r2SCAN+D4 run on As4SeS2 (0001) surface in R-3m, no. 166 finished: surface formation energy = 0.1 J m⁻²
DFT (r2SCAN) run on Hf3CeO8 in P-1, no. 2 finished: heat of formation = -3.7 eV per atom
the study of doping limits (r2SCAN, against HSE06's band edges) run on MgSr2Ge2O7 in P-421m, no. 113 finished: p-type Fermi level limit above Ev = 2.03 eV, n-type doping limit below the conduction band minimum = 0.35 eV
DFT (r2SCAN) run on Pt2Ba3Sb3 in Cmcm, no. 63 finished: ρ = 7.62 g/cc, signed distance to the hull of all other phases (positive above) = 28 meV atom⁻¹, E_coh = 4.24 eV per atom, electronic density of states at the Fermi level N(EF) = 0.22 per eV per atom
r2SCAN, against HSE06's band edges run on Al2MgO4 spinel in Fd-3m, no. 227, vacant O site (VO) finished: position of the defect's donor level below E_CBM = 3.00 eV, depth of the deepest CTL from the closest band edge = 3.41 eV
r2SCAN+rVV10 run on GdRh3B2 in P6/mmm finished: net spin moment = 1.2 μB per atom [lab value: saturation moment per atom 1.283 μB]
hybrid DFT (HSE06) run on GaHo2Te in Cmcm, no. 63 (remark: 4f levels left out) finished: calculated bandgap = 0.0 eV
DFT (r2SCAN) run on Ba8HfTi7O24 in I4/mmm finished: heat of formation = -3.4 eV per atom
hybrid DFT (HSE06) run on CuMg7O16 in P-1, no. 2 finished: calculated bandgap = 3.3 eV
HSE06+D3 run on SnO in Cmce, no. 64 finished: net spin moment = 0.0 μB per atom
r2SCAN+rVV10 run on InCd2CuS4 in I-42m, no. 121, neutral vacant Cd site (VCd) finished: change in total cell magnetization due to one vacancy = 0.00 μ_B
DFT-PBEsol run on Zr8C4O3 in C2/m, no. 12 finished: net spin moment = 0.0 μB per atom
DFT (r2SCAN) run on Ga20La11SbO48 (100) surface in F222, no. 22 finished: surface formation energy = 1.2 J m⁻²
r2SCAN+rVV10 run on ordered Cd0.125Zn0.875Se in F-43m, no. 216 finished: average volume per atom = 23 Å³ per atom
DFT (r2SCAN) run on Zr4HfN (20-23) surface in P63/mmc, no. 194 finished: surface formation energy = 1.9 J m⁻²
HSE06, as a correction to r2SCAN+rVV10 run on AlKTe2 (110) surface in I4/mcm, no. 140, atoms: as cut finished: ionisation potential at the HSE06 level = 2.97 eV, electron affinity χ calculated with HSE06 = 0.55 eV
DFT (r2SCAN) run on Nb7CoLi24O28 in P1, no. 1 finished: net spin moment = 0.0 μB per atom
r2SCAN+rVV10 run on NdCrB4 in Pbam, no spin (remark: 4f levels left out) finished: calculated smallest direct band-gap energy Eg,dir = 0.22 eV
DFT (r2SCAN) run on Sn7AgGe16O48 in C2, no. 5 finished: heat of formation = -1.7 eV per atom
DFT (r2SCAN) run on La2Ir3Ge5 in Ibam, (010) surface (remark: on (010), O next to La, H to Ir and La) finished: r²SCAN barrier height ΔE‡ for dissociating adsorbed H2O = 0.56 eV, r2SCAN saddle-point energy for H2O dissociation = -0.278 eV
DFT (r2SCAN) run on Zn15Au2Tb2 (10-11) surface in R-3m, no. 166 finished: electron work function = 4.0 eV
DFT (r2SCAN) run on Co12Zr2P7 in P-6, no. 174 finished: energy cost of the most favourable interchange of two atoms of different species = 2.76 eV
DFT (r2SCAN) run on LiKS2O7 in P-1, no. 2 finished: electronic dielectric permittivity εel (r2SCAN meta-GGA) = 2.31
r2SCAN, against HSE06's band edges run on GeSiO4 in P3121, B on Si's site finished: acceptor transition level relative to the valence band maximum = 2.66 eV, depth of the deepest CTL from the closest band edge = 2.66 eV